* Sc2InN3 (P2/m): HSE06 theoretical widest gap near the Fermi level 1.918 eV, theoretical gap between filled and empty levels 1.918 eV
* Ca2VMnO7 (Cm), neutral vacant O site (site 3 of 5), 33-atom cell: r2SCAN+rVV10 theoretical widest gap near the Fermi level 1.276 eV, theoretical gap between filled and empty levels 1.276 eV
* two-layer pseudowollastonite (monocalcium silicate), Na dopant on a Ca site (site 1 of 2), 1 in 6: r²SCAN theoretical widest gap near the Fermi level 5.428 eV, theoretical gap between filled and empty levels 0.000 eV
* ZnN4H8Cl2 (C2/m): GW (G₀W₀@r2SCAN) theoretical widest gap near the Fermi level 7.146 eV, theoretical gap between filled and empty levels 7.146 eV
* Ba2NH (R3m), neutral H vacancy, 28-atom cell: HSE06 theoretical widest gap near the Fermi level 1.044 eV, theoretical gap between filled and empty levels 1.033 eV, net spin moment of the cell 1 μB, largest spin moment on one atom 0.018 μB
* InGaSSe (Pmn21), neutral Ga vacancy, 32-atom cell: r²SCAN theoretical widest gap near the Fermi level 0.878 eV, theoretical gap between filled and empty levels 0.000 eV
* CuPN2 (I-42d), Ir dopant on a Cu site, 1 in 10: PBEsol theoretical widest gap near the Fermi level 0.744 eV, theoretical gap between filled and empty levels 0.406 eV
* Ga2AlP3 (Cm): SOGGA theoretical widest gap near the Fermi level 1.416 eV, theoretical gap between filled and empty levels 1.416 eV
* yttrium orthoniobate (P2/c), neutral antisite Nb on the Y sublattice, 24-atom cell: HSEsol theoretical widest gap near the Fermi level 2.662 eV, theoretical gap between filled and empty levels 1.356 eV, net spin moment of the cell 2 μB, largest spin moment on one atom 0.615 μB; vs experiment: undoped YNbO4 (C2/c): optical gap 4.3 eV (luminescence excitation spectrum)
* titanite-type CaGe2O5 (C2/c): PBEsol+D3 theoretical widest gap near the Fermi level 2.656 eV, theoretical gap between filled and empty levels 2.656 eV
* chalcopyrite silver gallium diselenide (I-42d), Al dopant on a Ga site, 1 in 10: mBEEF theoretical widest gap near the Fermi level 0.987 eV, theoretical gap between filled and empty levels 0.987 eV; vs experiment: undoped AgGaSe2 (I-42d): band gap 1.8 eV (powder, optical band gap)
* Mg2GeO4 (Fd-3m), Pt substituting for Ge, 1 in 8: PBEsol theoretical widest gap near the Fermi level 1.151 eV, theoretical gap between filled and empty levels 0.000 eV; vs experiment: Mg2GeO4 (spinel, Fd-3m): optical gap 5.1 eV (film, spectroscopic ellipsometry)
* MgCdZnS3 (C2), Hg dopant on a Cd site, 1 in 5: M05-2X theoretical widest gap near the Fermi level 5.045 eV, theoretical gap between filled and empty levels 5.045 eV
* BaCaZnSb2 (Cmc21): r²SCAN theoretical widest gap near the Fermi level 0.418 eV, theoretical gap between filled and empty levels 0.418 eV
* Ga4AsSb3 (I-42m), Se dopant on an As site, 1 in 4: HSE06 theoretical widest gap near the Fermi level 0.561 eV, theoretical gap between filled and empty levels 0.000 eV; vs experiment: undoped GaAs0.25Sb0.75 (alloy, F-43m): band gap 0.68 eV (polycrystal, 300 K, optical)
* Li4SSe (P4/mmm), neutral vacant S site, 48-atom cell: DD-RSH-CAM theoretical widest gap near the Fermi level 2.292 eV, theoretical gap between filled and empty levels 2.252 eV
* In3Se2S (C2/m), neutral S-on-Se antisite (site 2 of 2), 36-atom cell: rVV10 theoretical widest gap near the Fermi level 0.776 eV, theoretical gap between filled and empty levels 0.776 eV
* Sr2HgP2 (Cmc21), Te dopant on a P site (8-fold site), 1 in 12: HSE06 theoretical widest gap near the Fermi level 0.980 eV, theoretical gap between filled and empty levels 0.000 eV
* Cd4Zn4SSe7 (P3m1), neutral Se vacancy (site 7 of 7), 48-atom cell: LC-ωPBE theoretical widest gap near the Fermi level 6.187 eV, theoretical gap between filled and empty levels 6.187 eV
* Ba2ZrSnO6 (Fm-3m), neutral antisite Zr on the Sn sublattice, 40-atom cell: GW (G₀W₀@r2SCAN) theoretical widest gap near the Fermi level 5.656 eV, theoretical gap between filled and empty levels 5.656 eV; vs experiment: undoped BaZr0.5Sn0.5O3 (alloy, Pm-3m): band gap 4.2 eV (UV-vis diffuse reflectance at room temperature)
* HgAlSCl (P3m1): SG4 theoretical widest gap near the Fermi level 1.311 eV, theoretical gap between filled and empty levels 1.311 eV
* alpha-rhombohedral elemental boron: r²SCAN theoretical widest gap near the Fermi level 1.604 eV, theoretical gap between filled and empty levels 1.604 eV; vs experiment: B (phase not stated): band gap 1.55 eV (298 K)
* Sc3Ga2Al3N8 (P3m1), In substituting for Ga (site 2 of 2), 1 in 6: DD-r2SCANH theoretical widest gap near the Fermi level 4.059 eV, theoretical gap between filled and empty levels 4.059 eV
* Mg2MnCl6, 2D sheet: HISS theoretical widest gap near the Fermi level 6.113 eV, theoretical gap between filled and empty levels 6.113 eV, largest spin moment on one atom 4.651 μB